LiRhSc2 (Fm-3m) by SevenNet-0 (machine-learned potential) => formation energy -0.56 eV/atom
PbSiC2 (P3m1) by PBEsol => elastic constant C33 346.4 GPa, elastic constant C44 73.25 GPa, Poisson's ratio (Hill average) 0.235, longitudinal speed of sound in a polycrystal 5.912 km/s, transverse speed of sound in a polycrystal 3.478 km/s, elastic Debye temperature 476.1 K
Sn3GeO8 (C2/m), uniaxially strained by -2.4% along [010], zero transverse strain by PBE => calculated smallest direct gap 1.080 eV
TaNb4N5 (P-6m2), uniaxial [11-20] strain of +2% by r2SCAN => lattice constant a 2.951 Å, lattice constant c 14.36 Å, density 9.421 g/cm³, mean distance to the nearest neighbour 2.221 Å, shortest distance from Ta to its first shell of neighbours 2.216 Å, longest distance from Ta to its first shell of neighbours 2.239 Å
KTaO2S (P4mm) by PBEsol => volume 18.0 Å³/atom
SnGeSe2 (Pmc21), uniaxial [100] strain of -4.5% by HSE06@PBE => calculated smallest direct gap 1.547 eV
beta-NaS (P63/mmc) by PBEsol => volume 21.6 Å³/atom [experimental value: NaS (R-3m): volume 26.23 Å³/atom (diffraction)]
Al4Sb3As (P-43m) by PET-OMAD-S (machine-learned potential) => volume 27.5 Å³/atom
NbW2MoSi8 (Cmmm) by PBEsol => volume 13.6 Å³/atom
MgFeO2 (Pmmm), -0.5% biaxial strain in the (001) plane by MACE-MPA-0 (machine-learned potential) (remark: doubtful) => volume 10.6 Å³/atom
PbCaZr2O6 (P4/mmm) by PBEsol (remark: doubtful) => electron effective mass 0.69 m_e
Ba2ScNbO6 (P4/mmm) by HSE06 => calculated band gap 1.76 eV